Simulation summary

GFN1-xTB (tight binding) predicts that Mo2 S1 Se3 in #164 (remark: doubtful: it relaxed to a cell whose proportions differ from the given one's by over 8%) has a computed bandgap energy of 0.3 eV.

DFT (PBEsol) predicts that Cu3 Nb1 Se4 in #215 (at the lattice parameters of Cu3NbS4) has a computed bandgap energy of 1.2 eV. As measured, unstrained Cu3 Nb1 Se4 (P-43m) has a band gap of 2.14 eV (powder, optical absorption).

GLLB-SC gives Hf3ZrO8 in I-42m (+1.5% biaxial strain in the (100) plane) a computed bandgap energy of 7.5 eV.

DFT (PBE) predicts that Ge1 Hf1 O8 Ti2 in #89 has a computed bandgap energy of 0.5 eV.

GFN1-xTB (tight binding) gives zinc-blende SiC (+2% biaxial strain parallel to (111)) a computed bandgap energy of 1.8 eV. Experiment gives unstrained SiC (3C, F-43m) a band gap of 2.23 eV (300 K).

GW (G0W0 from PBE) predicts that Ge1 O4 Si1 in #65 (uniaxial strain ∥ [100]: +1.5%, transverse dimensions constant) has a computed bandgap energy of 5.3 eV.

GW (G0W0 from PBE) gives wurtzite GaAs in P63mc (+1.2% uniaxial strain along [0001]) a computed bandgap energy of 0.8 eV. When unstrained GaAs (F-43m) is measured, the band gap is 1.42 eV (300 K, bulk).

WC predicts that Laves phase CsBi2 in Fd-3m has a computed bandgap energy of 0.0 eV. Experimentally, CsBi2 (Fd-3m) has a band gap of 0 eV (a metal, no gap).

DFT-LDA gives Al1 N4 Sc2 Y1 in #12 (-1% biaxial strain parallel to (100)) a computed bandgap energy of 0.2 eV.

HSE06@PBE predicts that an atomically thin sheet of Ge2 S3 Se1 (at the lattice parameters of Sn2S3Se) has a computed bandgap energy of 1.2 eV.

PBE+SOC gives a sheet of ZrMoSe4 a computed bandgap energy of 0.0 eV.

HSE06@PBE predicts that Nb2O5 in Pmm2 (+1.5% biaxial strain in the (001) plane) has a computed bandgap energy of 3.2 eV. Experimentally, unstrained Nb2O5 (phase not stated) has a band gap of 3.4 eV (approximate).

HSE06@PBE gives B2 Cd1 O6 Zr1 in #148 (-1% biaxial strain parallel to (0001)) a computed bandgap energy of 5.6 eV.

DFT (PBEsol) predicts that C1 Cd1 S1 Si1 in #156 has a computed bandgap energy of 0.6 eV.

HSE06@PBE predicts that Al1 B3 N4 in #44 (external pressure of 1.5 GPa) has a computed bandgap energy of 3.8 eV.

PBE+D4 predicts that monoclinic NaOH has a computed bandgap energy of 3.1 eV.

HSEsol gives As1 Ga2 P1 in #31 a computed bandgap energy of 1.6 eV. When As1 Ga2 P1 (alloy, F-43m) is measured, the band gap is 2.0 eV (300 K).

DFT (PBEsol) predicts that Ge1 Si1 in #8 (-3% strain applied along the [100] axis) (remark: doubtful: the gap is so narrow that the bands may be crossed or inverted) has a computed bandgap energy of 0.1 eV. Experimentally, Si0.5Ge0.5 (alloy, amorphous) has an optical gap of 1.43 eV (film, hydrogenated a-Si,Ge:H, about 50 at.% Ge, magnetron sputtered, Tauc plot).

DFT-LDA predicts that Mg1 Se2 Zn1 in #166 (external pressure of 1.5 GPa) has a computed bandgap energy of 0.2 eV.

revPBE+D3(BJ) predicts that Mg1 O2 Zn1 in #156 (+2% biaxial strain parallel to (11-20)) has a computed bandgap energy of 1.7 eV. In experiments on Mg0.5Zn0.5O (alloy), the band gap is 4.5 eV (film, metastable solid solution).

PBEsol+U gives O5 Ta1 V1 in #26 a computed bandgap energy of 1.8 eV.

DFT-LDA gives Ga1 In1 O2 in #33 a computed bandgap energy of 0.9 eV.

LAK gives Ge5 N8 Si1 in #82 (-3% biaxial strain parallel to (001)) a computed bandgap energy of 3.2 eV.

HSE03 predicts that O8 W1 Zn6 in #225 (external pressure of 8 GPa) has a computed bandgap energy of 0.0 eV.